Simulation summary

According to PET-MAD-S 1.6 (machine-learned potential), Zr₃Nb₂N₅ (C2/m) has an average volume per atom of 12 A^3/atom.
According to PBEsol, Ag2Al7 (P-31m) has an average volume per atom of 16 A^3/atom.
According to PET-OMat-S (machine-learned potential), ordered MnRuRhSi₀.₇₅Ge₀.₂₅ (P4̄3m) has an average volume per atom of 13 A^3/atom.
At the PBEsol level, BaCuNiP4 (I-4m2) shows an average volume per atom of 18 A^3/atom.
At the r2SCAN level, Zr2Pt2AlBi (I-42d) shows an average volume per atom of 21 A^3/atom.
At the SevenNet-l3i5 (machine-learned potential) level, cubic SrTiO3 (Pm-3m) shows an average volume per atom of 12 A^3/atom. In the lab, it shows a volume of 11.91 Å³/atom (diffraction).
According to r2SCAN+SOC, HfZr₃GaSi (C2) has an average volume per atom of 20 A^3/atom.
According to HISS, Nb₂Ni (P4/nmm) has an average volume per atom of 15 A^3/atom.
According to r2SCAN, TiPt₂ (Immm) has an average volume per atom of 15 A^3/atom.
According to PBEsol, Ni₂AgSn (Ama2) has an average volume per atom of 14 A^3/atom.
At the HSE06 level, Cu21SiGe2 (Immm) shows an average volume per atom of 12 A^3/atom.
According to PBEsol, BaSr2Lu2O5Te (I4mm) has an average volume per atom of 19 A^3/atom.
According to PET-OMat-S (machine-learned potential), Ni₃Si (Pm3̄m) has an average volume per atom of 11 A^3/atom.
According to MACE-MPA-0 (machine-learned potential), LaCo4B4 (P42/n) has an average volume per atom of 11 A^3/atom.
According to r2SCAN, SnCo₃Ge₂ (P6/mmm) has an average volume per atom of 14 A^3/atom.
According to PET-OMAD-S (machine-learned potential), ScGe (I4₁/amd) has an average volume per atom of 19 A^3/atom.
At the rev-vdW-DF2 level, ordered ZrI₂Br₀.₇₅Cl₀.₂₅ (Cm) shows an average volume per atom of 35 A^3/atom.
According to PET-OMat-S (machine-learned potential), La₂Sc₂Sb₂P (I4/mmm) has an average volume per atom of 28 A^3/atom.
According to optB86b-vdW, IrPd₂AgO₆ (R3) has an average volume per atom of 12 A^3/atom.
At the r2SCAN level, Ge₂C₃ (Cm) shows an average volume per atom of 11 A^3/atom.
According to r2SCAN, IrAl3 (Cmcm) has an average volume per atom of 15 A^3/atom.
At the r2SCAN level, Lu₃Sc₃Ru₄Al₂ (I4/mmm) shows an average volume per atom of 18 A^3/atom.
According to r2SCAN, Mg₅Pd₆Sn (P2/m) has an average volume per atom of 16 A^3/atom.
At the PBEsol level, CaMgAgGaSe₄ (I4̄) shows an average volume per atom of 27 A^3/atom.